ZrSn3Te5Se3 [P1] was studied in OFR2, where its density of states within about 0.4 eV of the Fermi energy equals 0.501 states/eV per atom.
CrSe2 [P-3m1] was studied in rVV10, where its density of states within about 0.4 eV of the Fermi energy equals 0.639 states/eV per atom, its spin polarization P close to the Fermi level equals 67.68 %, its highest Γ-point phonon frequency of the simulation cell equals 244.9 1/cm and its largest on-site spin moment equals 2.520 μB.
Within HSEsol, monoclinic La3PS2 [C2/m] is found to have a density of states within about 0.4 eV of the Fermi energy of 0.354 states/eV per atom.
BaCaIrAgN [Imma] was studied in LDA, where its density of states within about 0.4 eV of the Fermi energy equals 0.357 states/eV per atom and its highest Γ-point phonon frequency of the simulation cell equals 923.1 1/cm.
Within rev-vdW-DF2, tetragonal NbScGe [P4/nmm] is found to have a density of states within about 0.4 eV of the Fermi energy of 0.782 states/eV per atom.
orthorhombic RhTaZr2 [Cmmm] was studied in r²SCAN, where its density of states within about 0.4 eV of the Fermi energy equals 0.828 states/eV per atom.
La6As2SbP3 [C2/m] was studied in LAK, where its density of states within about 0.4 eV of the Fermi energy equals 0.081 states/eV per atom.
Within HSE12s, TaTiB4 [Pmmm] (1 + 1 superlattice) is found to have a density of states within about 0.4 eV of the Fermi energy of 0.203 states/eV per atom.
Within rVV10, cubic Ga4Mn [Im-3m] (-1% biaxial strain in the (111) plane) is found to have a density of states within about 0.4 eV of the Fermi energy of 0.412 states/eV per atom and a largest on-site spin moment of 1.048 μB. Measurements on Ga4Mn (Im-3m) find an ordered moment of 0.8 μB (for Mn, at 1.5 K, by neutron powder diffraction, on a polycrystal).
Within HISS, monoclinic ordered AgSe0.5S0.5 [Cm] (remark: doubtful: it relaxed to a cell whose proportions differ from the given one's by over 8%) is found to have a density of states within about 0.4 eV of the Fermi energy of 0.125 states/eV per atom and a highest Γ-point phonon frequency of the simulation cell of 310.7 1/cm.
monoclinic SnAu2Cu3 [C2/m] was studied in GGA-PBEsol, where its density of states within about 0.4 eV of the Fermi energy equals 0.302 states/eV per atom.
hexagonal ScHfB4 [P6/mmm] (1 + 1 superlattice) was studied in HSE06, where its density of states within about 0.4 eV of the Fermi energy equals 0.180 states/eV per atom.
RuPdP [F-43m] was studied in LAK (remark: doubtful), where its density of states within about 0.4 eV of the Fermi energy equals 0.465 states/eV per atom.
Within rev-vdW-DF2, monoclinic ordered Ca0.5Sr0.5F [C2/m] is found to have a density of states within about 0.4 eV of the Fermi energy of 0.459 states/eV per atom.
Within LDA+SOC, monoclinic IrCoTa10 [C2/m] is found to have a density of states within about 0.4 eV of the Fermi energy of 0.798 states/eV per atom, a largest on-site spin moment of 0.427 μB and a largest magnitude of the atomic orbital moment μL of 0.067 μB.
Within HSE06+D3(BJ), trigonal Mo2Ti2S5Te3 [P3m1] (+2.25% uniaxial strain along [1-100]) is found to have a density of states within about 0.4 eV of the Fermi energy of 0.224 states/eV per atom, a strain energy per atom of 3.797 meV per atom and an axial stress under uniaxial loading (tensile positive) of 3.028 GPa.
monoclinic Ti2ZrC [C2/m] was studied in HSE06, where its density of states within about 0.4 eV of the Fermi energy equals 0.604 states/eV per atom and its highest Γ-point phonon frequency of the simulation cell equals 629.5 1/cm.
monoclinic In6SbAs5 [Cm] was studied in optB86b-vdW, where its density of states within about 0.4 eV of the Fermi energy equals 0.085 states/eV per atom.
Zr4TiNb3Ge4 [I-42m] was studied in MS-B86bl, where its density of states within about 0.4 eV of the Fermi energy equals 0.549 states/eV per atom.
tetragonal Cu2SiO4 [I-42d] was studied in WC, where its density of states within about 0.4 eV of the Fermi energy equals 0.854 states/eV per atom, its spin polarization P close to the Fermi level equals -20.93 % and its largest on-site spin moment equals 0.303 μB.
Within r²SCAN, monoclinic Sn2InCu6Rh3 [C2/m] (+3% shear strain between [010] and [100]) is found to have a density of states within about 0.4 eV of the Fermi energy of 0.359 states/eV per atom, a strain energy per atom of 2.723 meV per atom and a τ of 2.062 GPa.
Within r2SCAN+D3(BJ), trigonal Mo2WTaS8 [P3m1] (on the lattice of TaWV2S8) is found to have a density of states within about 0.4 eV of the Fermi energy of 0.176 states/eV per atom.
Pd4Al7In [P-43m] was studied in TPSS, where its density of states within about 0.4 eV of the Fermi energy equals 0.399 states/eV per atom.
monoclinic BiSn2Au [C2/m] was studied in HISS, where its density of states within about 0.4 eV of the Fermi energy equals 0.421 states/eV per atom.